| crystal | symmetry | system | method | remark | result | experiment |
|---|---|---|---|---|---|---|
| Al₄PAsSb₂ | I4̄2m, No. 121 | - | DFT-LDA | - | computed energy band gap 0.96 eV | - |
| Ta2Ir3Co3 | Pm | - | r2SCAN meta-GGA | - | computed energy band gap 0.00 eV | - |
| RbBaRhF6 | F-43m | - | QSGW | - | computed energy band gap 7.76 eV | - |
| AlBSb2 | R3m | - | r2SCAN+rVV10 | - | average DOS within approximately ±0.2 eV of the Fermi level 0.026 states/eV per atom | - |
| HgCdSSe | P3m1, No. 156 | (0001) in-plane biaxial strain of -0.8% | DFT (PBEsol) | - | lowest zone-center optical phonon frequency (negative if imaginary) 27.94 1/cm | - |
| SnSrO₃ | Imma, No. 74 | at a pressure of 10 GPa | HSE06 hybrid DFT | - | mean atomic volume 12.5 Å³ per atom | SnSrO3 (Pnma) at ambient pressure: volume = 13.07 Å³/atom (diffraction) |
| CuPt₅P | P4/mmm, No. 123 | under uniaxial strain of +1.2% in the [100] direction | PET-MAD-S 1.6 (machine-learned potential) | - | mean atomic volume 14.8 Å³ per atom | - |
| rocksalt InTe | - | under uniaxial strain of +2% in the [110] direction | r2SCAN meta-GGA | - | optical reflectivity at a wavelength of 589 nm 45.12 %; real part of the complex refractive index at 589 nm 4.410; extinction coefficient at 589 nm 1.694; real part of the complex refractive index at 193 nm 1.271; extinction coefficient at 193 nm 1.472 | - |
| InSbSTe₂ | Imm2, No. 44 | lattice fixed to that of BiSbSTe₂ | DFT (PBEsol) | - | mean nearest-neighbour (NN) spacing 2.912 Å; ⟨dNN⟩ (In site, 6-fold coordination) 3.061 Å | - |
| CoFeSi | P3m1, No. 156 | (112̄0) in-plane biaxial strain of -1% | r2SCAN meta-GGA | - | average DOS within approximately ±0.2 eV of the Fermi level 0.227 states/eV per atom; spin polarisation near the Fermi level 97.65 %; maximum local spin moment 2.855 μ_B | - |
| Ni₅Au₃ | I4̄m2, No. 119 | - | HSE12s | doubtful: the cell isn't fully relaxed | mean atomic volume 14.6 Å³ per atom | - |
| Bi₂Ba | C2/m, No. 12 | - | DFT (PBEsol) | - | Debye characteristic temperature from elastic data 124.4 K | - |
| Zn2Ni12CuAg | Cmmm | -2.25% biaxial strain in the (001) plane | DFT (PBEsol) | - | longest Ni bond length in the first coordination shell 2.627 Å; strain perpendicular to the (001) plane 2.258 % | - |
| W₂Ca₃N₆ | I4/mmm, No. 139 | +2% biaxial strain in (001), no Poisson relaxation | r2SCAN meta-GGA | - | mean nearest-neighbour (NN) spacing 2.071 Å; shortest bond length from W to its first coordination sphere 1.805 Å; longest W bond length in the first coordination shell 2.022 Å | - |
| In₂Sr₂Se₅ | Ima2, No. 46 | - | HSE06 hybrid DFT | - | computed lowest direct band-gap energy E_dir 0.829 eV | - |
| K2PdHg2Cl8 | C2/m | +3% biaxial strain in the (100) plane, other dimensions held | GLLB-SC | - | computed lowest direct band-gap energy E_dir 3.530 eV | - |
| AgBaBr₆ | C2/m, No. 12 | - | DFT (PBEsol) | - | average first-shell bond length around the Br site 2.611 Å | - |
| Al₆Ni₅ | Immm, No. 71 | (001) in-plane biaxial strain of +2% | r2SCAN meta-GGA | - | longest Ni bond length in the first coordination shell 2.939 Å; strain perpendicular to the (001) plane -1.276 % | - |
| LaAuZn2Si | Imm2 | +1.2% uniaxial strain along [100] | r2SCAN meta-GGA | - | mean atomic volume 19.4 Å³ per atom | - |
| Ga₂Se₃S₂ | Cm, No. 8 | - | PBEsol+D3 | - | computed lowest direct band-gap energy E_dir 1.891 eV | - |
| Y3Al3Ta2O14 | C2 | - | DFT (PBEsol) | - | formation energy from the elements -3.16 eV per atom | - |
| Mo2SnSe6 | Cm | -1.6% biaxial strain in the (001) plane | r2SCAN+D3(BJ) | - | a 12.74 Å; unit cell dimension b 3.367 Å; c-axis lattice parameter 10.34 Å; density 6.620 g/cc; mean nearest-neighbour (NN) spacing 2.558 Å; shortest bond length from Mo to its first coordination sphere 2.495 Å | - |
| Al₅Co₄Ru | Cmmm, No. 65 | (001) in-plane biaxial strain of -0.8% | r2SCAN meta-GGA | - | a 3.998 Å; unit cell dimension b 19.98 Å; c-axis lattice parameter 2.899 Å; density 6.763 g/cc; mean nearest-neighbour (NN) spacing 2.439 Å; shortest bond length from Ru to its first coordination sphere 2.469 Å | - |
| Zr3S4Te2 | P3m1 | at 1.5 GPa | r2SCAN+D3(BJ) | - | average DOS within approximately ±0.2 eV of the Fermi level 0.217 states/eV per atom | - |